Ba2Mg3O5 (P4/nmm) | r2SCAN | volume 14.0 A^3/atom
W2NiO6 (#225) | r2SCAN+U | volume 12.5 A^3/atom
beta-GaN | r2SCAN | volume 11.4 A^3/atom [experiment: GaN (P63mc): volume = 11.52 Å³/atom (diffraction)]
VTa2O6 (#60) | r2SCAN | volume 11.5 A^3/atom [experiment: VTa2O6 (P42/mnm): volume = 11.05 Å³/atom (diffraction)]
ScAg3O3 (#11) | r2SCAN | volume 14.3 A^3/atom
CuFeAsI (#14) | r2SCAN+rVV10 | volume 20.8 A^3/atom
Zn3MnVN4 (P31m) | r2SCAN | volume 12.0 A^3/atom
La2S5 (#136) | r2SCAN+rVV10 | volume 26.5 A^3/atom
YAl3Se6 (P2/m) | r2SCAN+rVV10 | volume 27.2 A^3/atom
Pd2TiO6 (P42/mnm) | r2SCANh | volume 10.4 A^3/atom
RuMn2Hf3O (#216) | r2SCAN | volume 15.2 A^3/atom
SnMg4O5 (#79) | r2SCAN+rVV10 | volume 11.4 A^3/atom